Calculated properties

At the SCAN level, Ni2InSb (Fm-3m) shows a D(E) averaged from about 0.2 eV below to about 0.2 eV above EF of 0.475 states/eV per atom and an avg. Fermi velocity vF of 4.615 10⁵ m/s.

According to r2SCAN+SOC, hexagonal ZrTiN₂ (P-6m2) has a D(E) averaged from about 0.2 eV below to about 0.2 eV above EF of 0.281 states/eV per atom.

According to r2SCAN, CdHgS2 (R3m) (-1.2% biaxial strain in the (0001) plane) has a (0001) out-of-plane strain of 1.137 %.

At the PBE+D3 level, monoclinic SbAl₂PAs₂ (Cm) shows a cell volume per atom of 25.5 Å3/atom.

At the PET-MAD-S 1.6 (machine-learned potential) level, B1 zinc telluride shows a cell volume per atom of 23.5 Å3/atom. In the lab, ZnTe (F-43m) shows a volume of 28.22 Å³/atom (diffraction).

According to r2SCAN+D3(BJ), trigonal Al₄TeSeS₂ (P3m1) (remark: doubtful: it includes the strain energy of another functional's geometry) has a formation energy per atom of -0.78 eV/atom.

According to PBE, trigonal TaW (P3m1) has a computed E_gap of 0.00 eV.

According to PBE+U, cubic Gd₂Pt₂O₇ (Fd-3m) has a formation energy per atom of -2.41 eV/atom.

At the PET-OMat-S (machine-learned potential) level, hexagonal Cu₃O₂Se (P-6m2) (under 5 GPa pressure) shows a cell volume per atom of 13.3 Å3/atom.

At the LDA level, tetragonal Ca₂Cd₃As₃ (P4mm) (lattice fixed to that of Ca₂In₃As₃) shows a D(E) averaged from about 0.2 eV below to about 0.2 eV above EF of 0.457 states/eV per atom.

According to LDA, tetragonal NbCrN₂ (P4/mmm) (+1.5% axial strain in the [100] direction) has a D(E) averaged from about 0.2 eV below to about 0.2 eV above EF of 0.466 states/eV per atom, an avg. Fermi velocity vF of 5.789 10⁵ m/s, a spin polarization around the Fermi energy of 1.68 % and a highest spin magnetic moment among all atomic sites of 2.015 μ_B.

According to LDA, WMoSe3Te (P3m1) (-2.4% biaxial strain in the (0001) plane) has an electron band mass of 0.57 m0.

According to PBEsol, half-Heusler TaFeSb (F-43m) has a hole conductivity effective mass (directional harmonic mean) of 0.943 m0, an isotropic shear modulus μ (Hill approximation) of 96.75 GPa, a modulus of elasticity (Hill average) of 249.0 GPa, an elastic constant C11 of 359.4 GPa and an elastic constant C12 of 112.1 GPa.

At the SCAN level, FePd3Cu3Al (P-4m2) shows a D(E) averaged from about 0.2 eV below to about 0.2 eV above EF of 0.519 states/eV per atom, a spin polarization around the Fermi energy of -55.02 % and a highest spin magnetic moment among all atomic sites of 3.364 μ_B.

At the PBE level, monoclinic TeCrO₆ (Pm) shows an electron band mass of 0.97 m0.

At the PBEsol level, tetragonal strontium acetylide (I4/mmm) shows a cell volume per atom of 18.5 Å3/atom. Experimentally, it has a volume of 19.09 Å³/atom (diffraction).